Compound, Space group, Case, Functional, Remark, Result, experiment
cadmium telluromolybdate, "P-42_1m, #113", -, PBEsol, -, unit-cell parameter a 5.267 Å; unit-cell parameter c 8.998 Å, a = 5.284 Å (tetragonal)
YbAs, Fm-3m, -, vdW-DF3-opt2, -, bulk modulus B 63 GPa, "bulk modulus 85 GPa (295 K, synchrotron powder X-ray diffraction under pressure)"
uvarovite garnet Ca3Cr2Si3O12, -, -, LDA, -, orientation-averaged shear modulus G 93.8 GPa; orientation-averaged Young's modulus 238 GPa; Poisson coefficient ν in the isotropic approximation 0.268; C11 319 GPa; C12 96.7 GPa; C13 96.7 GPa, "shear modulus 92 GPa (uvarovite, garnet, single crystal, 298 K), C11 304 GPa (uvarovite, garnet, single crystal, 298 K), C12 91 GPa (uvarovite, garnet, single crystal, 298 K)"
Rh2Si, "Pnma, #62", -, "MACE-MPA-0 (a learned potential that was trained on PBE), at its own relaxed structure and not DFT's", -, volume 13 Å³/atom, -
dicopper tin trisulfide, "Cc, #9", -, r2SCAN0, -, theoretical band gap Eg 1.7 eV, -
α-magnesium, -, -, r2SCAN+rVV10, -, bulk modulus B 40 GPa, bulk modulus 35.6 GPa (polycrystal)
trigonal magnesium bismuthide, -, -, optB86b-vdW, -, bulk modulus B 38 GPa, "bulk modulus 37 GPa (trigonal CaAl2Si2-type, 300 K, equation of state fit to powder XRD)"
huntite-type YAB, -, -, BLYP, -, volume 9 Å³/atom, volume 9.03 Å³/atom (diffraction)
β-triniobium octabromide, -, -, LAK, -, unit-cell parameter a 7.225 Å; unit-cell parameter c 40.129 Å, "a = 7.08, c = 38.975 Å (β)"
AlB2-type chromium diboride, -, -, PBE+D3, -, E_f -0.4 eV/atom, "formation enthalpy -31 kcal/mol (C32, hexagonal)"
KInSe2, "C2/c, #15", -, vdW-DF3-opt2, it relaxed far from the starting structure, volume 32 Å³/atom, volume 31.17 Å³/atom (diffraction)
Ba3V4O13, "C2/c, #15", -, HSEsol, -, theoretical minimum direct band gap 4.77 eV, -
1T-titanium diselenide, "P-3m1, #164", -, r2SCANh, -, theoretical band gap Eg 0.1 eV, "band gap 0.08 eV (1T, normal state (1x1x1), 300 K, ARPES)"
C40 VSi2, P6422, -, r2SCAN+rVV10, -, unit-cell parameter a 4.523 Å; unit-cell parameter c 6.318 Å, "a = 4.571, c = 6.372 Å"
Ba3ThSe7, Imm2, -, revPBE, -, volume 33 Å³/atom, -
NaNO2, Imm2, -, "r2SCAN0, Reuss's bound, as under hydrostatic pressure", -, bulk modulus B 29 GPa, "bulk modulus 21.9 GPa (single crystal, X-ray diffraction in a diamond anvil cell)"
FeSi-type PdGa, -, -, HSE06+D3, -, characteristic Debye temperature Θ 356 K, -
tin selenohypodiphosphate, "P2_1/c, #14", -, r2SCAN0, -, unit-cell parameter a 6.855 Å; cell length b 7.947 Å; unit-cell parameter c 12.037 Å; lattice angle β 124.29 degrees, "a = 6.81, b = 7.679, c = 11.706 Å (diffraction structure determination, on the paper's own axes)"
spinel LiTi2O4, -, -, SCAN, -, volume 10 Å³/atom, volume 10.55 Å³/atom (diffraction)
trinickel phosphide, "I-4, #82", -, r2SCAN, -, bulk modulus B 221 GPa, "bulk modulus 195 GPa (schreibersite, 298 K, isothermal, third-order Birch-Murnaghan fit, powder and single-crystal data, synchrotron XRD compression)"
GaMo4S8, F-43m, on the r2SCAN structure, G0W0 from HSE06, -, theoretical band gap Eg 0.9 eV, -
K, Im-3m, -, revPBE+D3, -, volume 71 Å³/atom, "volume 71.77 Å³/atom (66 K, diffraction)"
β-cadmium diphosphide, -, -, B3LYP, -, theoretical minimum direct band gap 2.72 eV, "band gap 2.02 eV (single crystal, 293 K)"
NaCl-type silver(I) fluoride, -, -, optB86b-vdW, without LO-TO splitting, highest optical phonon frequency at Γ 186 1/cm, zone-centre TO phonon 5.1 THz (NaCl structure)
rhombohedral Bi2Se3, R-3m, -, "vdW-DF2, Reuss's bound, as under hydrostatic pressure", -, bulk modulus B 23 GPa, "bulk modulus 32.9 GPa (powder, equation-of-state fit)"
manganosite (manganese(II) oxide), -, -, LAK, without LO-TO splitting, highest optical phonon frequency at Γ 232 1/cm, "highest zone-centre phonon 267.8 cm⁻¹ (rock salt, paramagnetic, single crystal, 300 K, inelastic neutron scattering)"
C15 HfV2, "Fd-3m, #227", -, LDA, -, longitudinal acoustic velocity (vL) 4.20 km s⁻¹; transverse sound velocity 0.957 km s⁻¹; characteristic Debye temperature Θ 131 K, "Debye temperature 190 K (calorimetric, low-temperature specific heat)"
Cu2ZnGeSe4, I-4, on the r2SCAN structure, DD-r2SCANH with spin-orbit coupling, -, theoretical band gap Eg 0.8 eV, "band gap 1.38 eV (powder, diffuse reflectance)"
antimonselite (antimony triselenide), -, -, r2SCAN-L, -, volume 30 Å³/atom, volume 26.92 Å³/atom (diffraction)
roquesite (copper indium sulfide), -, -, "r2SCAN, harmonic", without LO-TO splitting, highest optical phonon frequency at Γ 320 1/cm, highest zone-centre phonon 328 cm⁻¹ (infrared spectroscopy)
Sr2Si5N8, "Pmn2_1, #31", -, OFR2, -, volume 12 Å³/atom, -
Mn3Al2Si3O12, "Ia-3d, #230", -, PBE+D3, D3 may have made this false, spin moment at the Mn site 4.24 Bohr magnetons, -